Simulation summary

[PBEsol] Ga [Cmce], ε = +2% along [010], all other strain components zero (remark: without LO-TO splitting): highest Γ-point phonon frequency = 232 cm-1; vs observed: unstrained Ga (Cmce): highest zone-centre phonon 246 cm⁻¹ (Raman scattering)
[PET-OMat-S (machine-learned potential)] zinc-blende OZn, uniaxially strained by -3% along [111] (remark: without LO-TO splitting): highest Γ-point phonon frequency = 371 cm-1; vs observed: OZn (P63mc): highest zone-centre phonon 552 cm⁻¹ (the silent B1 mode, at 10 K, by inelastic neutron scattering, on a single crystal)
[PBEsol] L10 FeNi, under an applied pressure of 3 GPa (remark: without LO-TO splitting): highest Γ-point phonon frequency = 308 cm-1
[PET-MAD-S 1.6 (machine-learned potential)] HgSTeZn [R3m] (remark: without LO-TO splitting): highest Γ-point phonon frequency = 288 cm-1
[PET-OMAD-S (machine-learned potential)] Al₂GaSb₃ [P3m1] (remark: without LO-TO splitting): highest Γ-point phonon frequency = 322 cm-1
[PBEsol] BrGaS, atomically thin sheet, biaxial strain ε_∥ = +1% (remark: without LO-TO splitting): highest Γ-point phonon frequency = 330 cm-1
[PBE] GeSi₂Sn [P3m1] (remark: without LO-TO splitting): highest Γ-point phonon frequency = 368 cm-1
[PBE] Ge₁₃Sn₃ [P3m1] (remark: without LO-TO splitting): highest Γ-point phonon frequency = 262 cm-1